{"formula": "Na2V(SO4)F3", "sg": "P-1, no. 2", "xc": "r2SCAN+U", "volume [Å³ per atom]": 12}
{"formula": "Cs2AgCl3", "sg": "Pnma, no. 62", "xc": "r2SCAN+rVV10", "volume [Å³ per atom]": 34, "lab value": "volume = 34.51 Å³/atom (diffraction)"}
{"formula": "EuYSi4N7", "sg": "P63mc, no. 186", "xc": "DFT-r2SCAN", "volume [Å³ per atom]": 12}
{"formula": "ZrSe2", "sg": "R-3m", "xc": "r2SCAN+rVV10", "volume [Å³ per atom]": 26}
{"formula": "DyMoO4F", "sg": "P21/c", "xc": "DFT-r2SCAN", "volume [Å³ per atom]": 14}
{"formula": "Tl3VF6", "sg": "R-3m, no. 166", "xc": "r2SCAN+U", "volume [Å³ per atom]": 19}
{"formula": "B2CS", "sg": "I-42d", "xc": "DFT-r2SCAN", "volume [Å³ per atom]": 9}
{"formula": "farringtonite-type Co3(PO4)2", "sg": "P21/c", "xc": "r2SCAN+U", "volume [Å³ per atom]": 12, "lab value": "volume = 12.29 Å³/atom (diffraction)"}
{"formula": "Ba2ZnHfS5", "sg": "Cmc21, no. 36", "xc": "r2SCAN+rVV10", "volume [Å³ per atom]": 25}
{"formula": "Ti2Se3", "sg": "R-3, no. 148", "xc": "DFT-r2SCAN", "volume [Å³ per atom]": 21}
{"formula": "LiTeI4", "sg": "Cccm, no. 66", "xc": "r2SCAN+rVV10", "volume [Å³ per atom]": 36}
{"formula": "Zr9Ni2P4", "sg": "P4/mbm", "xc": "DFT-r2SCAN", "volume [Å³ per atom]": 18, "lab value": "volume = 17.74 Å³/atom (296 K, diffraction)"}